Computed values

cubic NbMoRuCo (F-43m, No. 216) (under uniaxial strain of +2.4% in the [111] direction) was studied in r²SCAN (remark: doubtful), where its volume equals 15 Å³/atom.
tetragonal Pb2Mo2NO5 (P4/mmm, No. 123) was studied in r²SCAN, where its electronic density of states near the Fermi level (within about 0.2 eV) equals 0.264 states/eV per atom.
tetragonal Ni8B3C (P422, No. 89) ((110) biaxial strain, ε = -1.2%) was studied in r²SCAN, where its volume equals 8 Å³/atom.
tetragonal MgZnO2 (I-42d, No. 122) ((001) in-plane biaxial strain of +1.5%, no out-of-plane cell relaxation) was studied in GW (G0W0 from PBE), where its theoretical minimum direct band gap equals 3.636 eV. When MgZnO2 (alloy, P63mc) is measured, the band gap is 4.5 eV (film).
trigonal Ru2AgCu5 (P3m1, No. 156) (under uniaxial strain of -1.5% in the [0001] direction) was studied in r²SCAN, where its electronic density of states near the Fermi level (within about 0.2 eV) equals 0.751 states/eV per atom, its strain energy per atom equals 2.196 meV/atom and its uniaxial stress σ (positive in tension) equals -3.523 GPa.
Within GGA-PBEsol, monoclinic CaCdCu4O6 (P21/m, No. 11) is found to have a formation energy from the elements of -1.1 eV atom⁻¹.
tetragonal V2PdNi3 (P4/mmm, No. 123) was studied in HSE, where its bulk modulus B equals 214 GPa.
tetragonal Fe6TlGe (P4/mmm, No. 123) was studied in LDA, where its electronic density of states near the Fermi level (within about 0.2 eV) equals 0.710 states/eV per atom, its spin polarization near the Fermi level equals -67.37 % and its maximum local spin moment equals 2.390 μ_B.
Within PET-OMAD-S+D3(BJ) (machine-learned potential), GaAl4AsSb4 (Imm2) (at 4 GPa) is found to have a volume of 25 Å³/atom.
tetragonal Zn2SnSe4 (I-4, No. 82) was studied in r²SCAN, where its volume equals 26 Å³/atom.
tetragonal KGaPbS4 (I-4, No. 82) was studied in r²SCAN, where its theoretical minimum direct band gap equals 2.047 eV.
rhombohedral InGaAl3P5 (R3m, No. 160) was studied in SCAN, where its theoretical minimum direct band gap equals 1.697 eV.
trigonal CaTiAs2O8 (P-3, No. 147) was studied in r²SCAN, where its mh* (harmonic average over directions) equals 2.819 m_0 and its median optical excitation energy equals 7.626 eV.
Within QSGW, orthorhombic AlNbO4 (aluminium niobate) (Cmcm, No. 63) is found to have a theoretical minimum direct band gap of 6.931 eV.
hexagonal CrMoPt6 (P-6m2, No. 187) was studied in HISS, where its net spin moment equals 0.7 μB/atom.
Within PBE0-1/3, C2H6N10S2 (P-1) (+1% biaxial strain in the (001) plane, other dimensions held) is found to have a theoretical Eg of 4.8 eV.
HfTi2PdNi3Sb4 (Pm) was studied in HSE03, where its volume equals 18 Å³/atom.
tetragonal Fe4Ga (I4/m, No. 87) was studied in optB88-vdW, where its electronic density of states near the Fermi level (within about 0.2 eV) equals 0.859 states/eV per atom, its spin polarization near the Fermi level equals -17.66 % and its maximum local spin moment equals 2.163 μ_B.
Within GW (G0W0 from HSE06), tetragonal SrCaSn2O6 (P4/mmm, No. 123) is found to have a theoretical Eg of 4.1 eV.
Pd8Zn3 (C2/m) was studied in SevenNet-0 (machine-learned potential) (remark: without LO-TO splitting), where its highest phonon wavenumber at q = 0 (without LO–TO splitting) equals 179 cm^-1.
Within LDA, rhombohedral Li3AuS2 (R32, No. 155) is found to have a formation energy from the elements of -0.9 eV atom⁻¹.
Within r²SCAN, monoclinic Au2CuSn4 (C2/m, No. 12) (P = 0.5 GPa) is found to have a d_max from Sn to its first coordination shell of 3.372 Å and a change in cell volume of -0.667 %.
Cu2CdGeTe4 (I-42m) was studied in B1WC, where its theoretical Eg equals 0.7 eV.
Within HISS, cubic Pb2HfZrO6 (Fm-3m, No. 225) (at the lattice parameters of Pb2HfTiO6) is found to have a theoretical minimum direct band gap of 4.032 eV and a mh* (harmonic average over directions) of 0.429 m_0.